First-principles data

* Cd2SeTe in #115, -2.25% uniaxial strain along [001]: CHGNet 0.3.0 (machine-learned potential) cell volume per atom 33.0 Å³/atom
* Rb6ICl5 in #189: r2SCAN+rVV10 cell volume per atom 37.1 Å³/atom
* Au2HgSiTe4 in #121: PBEsol cell volume per atom 30.2 Å³/atom
* Zn4S3Se in P-4m2, at 8 GPa: CHGNet 0.3.0 (machine-learned potential) cell volume per atom 19.2 Å³/atom
* HfVF6 in Fm-3m: LDA cell volume per atom 15.7 Å³/atom; vs expt.: volume = 16.25 Å³/atom (diffraction)
* barium niobium gold arsenide (BaNbAuAs2) in #119: PBEsol cell volume per atom 23.2 Å³/atom
* BaGeN in R-3m: vdW-DF2 cell volume per atom 28.3 Å³/atom
* potassium cobalt oxide (KCoO2) in #129, -2% biaxial strain in the (001) plane: B3LYP (remark: not the ground state) cell volume per atom 14.6 Å³/atom; vs expt.: unstrained KCoO2 (P4/nmm): volume = 14.36 Å³/atom (diffraction)